DFT (PBEsol) gives K3ClI2 [P-3m1] (remark: without LO-TO splitting) a top zone-centre optical mode of 150 cm⁻¹.
HSE06 hybrid DFT gives Li2Sc2STe3 [C2] a theoretical energy band gap of 2.47 eV.
DFT (PBEsol) gives Hf2SnGeO8 [C222] an incompressibility of 179 GPa.
DFT (PBEsol) predicts that CdZn3Te4 [R3m] (remark: without LO-TO splitting) has a top zone-centre optical mode of 193 cm⁻¹.
DFT (PBEsol) gives Cd4SSe3 [Pmn21] (under an applied pressure of 6 GPa) a theoretical energy band gap of 0.85 eV.
PET-MAD-S 1.6 (machine-learned potential) predicts that CaZnSn [P63mc] (at 1.5 GPa) has an average volume per atom of 22.9 A^3/atom. As measured, CaZnSn (P63mc) at ambient pressure has a volume of 23.86 Å³/atom (diffraction).
DFT (PBEsol) predicts that monoclinic Ga2S3 (under an applied pressure of 2 GPa) has an average volume per atom of 20.3 A^3/atom. In experiments on Ga2S3 (Cc) at ambient pressure, the volume is 21.34 Å³/atom (294 K, diffraction).
r2SCAN meta-GGA gives RbAu2PTe4 [I222] a formation enthalpy of -0.27 eV/atom.
PBEsol+D3(BJ) predicts that tetradymite-type Bi2Se2Te (under an applied pressure of 1.5 GPa) has a theoretical energy band gap of 0.52 eV. Experimentally, Bi2Se2Te (alloy, R-3m) at ambient pressure has a band gap of 0.25 eV (ARPES at 10-80 K).
optB86b-vdW+SOC predicts that FeAl2 [Fmmm] has a magnetic moment of 0.00 μB per atom.
SevenNet-0 (machine-learned potential) gives Sr2Au [Fm-3m] an average volume per atom of 38.1 A^3/atom.
DFT (PBEsol) predicts that BaIrNiZn [R3m] has a (ρλ)_avg over directions of 18.34 10⁻¹⁶ Ω m², a resistivity–mean free path product in the basal plane of 14.24 10⁻¹⁶ Ω m², a c-axis resistivity scaling figure of merit (ρ_0λ) of 43.22 10⁻¹⁶ Ω m² and a ν (Hill average) of 0.353.
MACE-MPA-0 (machine-learned potential) predicts that Mg6GeO8 [Fm-3m] has a formation enthalpy of -2.65 eV/atom.
r2SCAN meta-GGA predicts that Hf3TiBi2P2 [P3m1] (remark: without LO-TO splitting) has a top zone-centre optical mode of 377 cm⁻¹.
DFT-LDA gives Ni2SnSb [P-6m2] (+1.2% biaxial strain parallel to (0001)) a near-Fermi-level density of states (DOS, window half-width ≈ 0.2 eV) of 0.511 states/eV per atom and an average Fermi velocity of 6.431 10⁵ m/s.
r2SCAN meta-GGA gives AcCuOTe [P4/nmm] (+2% biaxial strain in the (001) plane, other dimensions held) (remark: without LO-TO splitting) a top zone-centre optical mode of 386 cm⁻¹.
DFT (PBEsol) predicts that Cd2GeSiBi4 [I-4] (at 3 GPa) has an average volume per atom of 31.5 A^3/atom.
DFT (PBEsol) gives Rb2ZrCl2Br4 [C2/m] (uniaxially strained by -2% along [010]) a strain energy of 1.033 meV atom⁻¹ and an axial stress under uniaxial loading (tensile positive) of -0.543 GPa.
HSE06 hybrid DFT gives Pb3SnSe3Te [R3m] a theoretical energy band gap of 0.68 eV.
DFT (PBEsol) predicts that ScCu4Ga [F-43m] has a formation enthalpy of -0.29 eV/atom.
HSE06 hybrid DFT predicts that SrZn2Bi2 [C2/m] has a theoretical energy band gap of 0.00 eV.
r2SCAN+D4 gives fluorite CaF2 (uniaxially strained by -2% along [110]) (remark: without LO-TO splitting) a top zone-centre optical mode of 340 cm⁻¹. Experimentally, unstrained CaF2 (fluorite, Fm-3m) has a highest zone-centre phonon of 323 cm⁻¹ (single crystal, 300 K, Raman spectroscopy).
EAM (force field) gives Pd5Ag4 [I4/mmm] an average volume per atom of 15.6 A^3/atom.
HSE06 hybrid DFT predicts that Y2S3 [P-3m1] has a theoretical smallest direct gap of 2.968 eV. In the lab, Y2S3 (monoclinic, P21/m) shows a band gap of 2.58 eV.